Simulation summary

crystal & space group & system & expt. & functional & remark & ω$_{max}$(Γ) [cm^-1] \\
\hline
rhombohedral RuCo$_2$Ni$_2$ & #166 & - & - & MACE-MPA-0 (machine-learned potential) & without LO-TO splitting & 247 \\
orthorhombic MnFe & #65 & - & - & r2SCAN & doubtful: it relaxed to a cell whose proportions differ from the given one's by over 8%; without LO-TO splitting & 293 \\
CaZn4Se4Te & Imm2 & - & - & r2SCAN & without LO-TO splitting & 278 \\
tetragonal Hf$_2$AgCu & #99 & - & - & PET-MAD-S 1.6 (machine-learned potential) & without LO-TO splitting & 166 \\
trigonal Hf$_2$SnS$_2$Se$_4$ & #156 & -3% biaxial strain in the (0001) plane & - & rVV10 & without LO-TO splitting & 325 \\
tetragonal TiCuAl$_3$ & #107 & - & - & HSE06 & without LO-TO splitting & 320 \\
monoclinic CdZn$_3$S$_3$Te & #8 & -1.5% uniaxial strain along [100] & - & HSE06 & without LO-TO splitting & 304 \\
rhombohedral TeSeO$_6$ & #148 & +2.4% uniaxial strain along [0001], other dimensions held & - & PBEsol & without LO-TO splitting & 708 \\
AlB4N4P & R3m & +2.4% shear strain between [11-20] and [1-100] & - & PBEsol & without LO-TO splitting & 1110 \\
monoclinic I & #13 & -2% biaxial strain in the (001) plane & unstrained I (Cmce): highest zone-centre phonon 189.7 cm⁻¹ (Raman spectroscopy) & LDA & without LO-TO splitting & 152 \\
tetragonal BaMgIn$_3$ & #119 & +0.5% biaxial strain in the (001) plane & - & HSE06 & without LO-TO splitting & 189 \\
hexagonal InVSe$_2$ & #187 & - & - & MACE-MPA-0 (machine-learned potential) & without LO-TO splitting & 284 \\
rhombohedral CdMn$_2$SnO$_6$ & #146 & - & - & PBEsol & without LO-TO splitting & 566 \\
trigonal Ba$_2$ZnH$_6$ & #164 & +2.4% biaxial strain in the (0001) plane & - & PBEsol & without LO-TO splitting & 1168 \\
Cd3ZnS3Te & P3m1 & - & - & Stillinger-Weber (force field) & without LO-TO splitting & 439 \\
MgAg2SiSe4 & I-42m & +3% uniaxial strain along [001] & - & HSE06 & without LO-TO splitting & 425 \\
Hg4SSeTe2 & P3m1 & - & - & r2SCAN & without LO-TO splitting & 236 \\
rhombohedral Ba$_2$GaAl & #160 & - & - & HISS & without LO-TO splitting & 306 \\
TiNbO4 & I-4m2 & +2% uniaxial strain along [001], other dimensions held & - & PBEsol & without LO-TO splitting & 595 \\
cubic Rb$_2$Te & - & - & - & r2SCAN & without LO-TO splitting & 83 \\
LaInS2 & R-3m & - & - & PBEsol & without LO-TO splitting & 234 \\
monoclinic InSbS$_3$ & #12 & - & - & PET-OMAD-S+D3(BJ) (machine-learned potential) & without LO-TO splitting & 315 \\
tetragonal Cd$_5$S$_4$Te & #82 & - & - & PBEsol & without LO-TO splitting & 286 \\
tetragonal Y$_2$O$_2$Te & #139 & at 10 GPa & - & PBEsol & without LO-TO splitting & 566 \\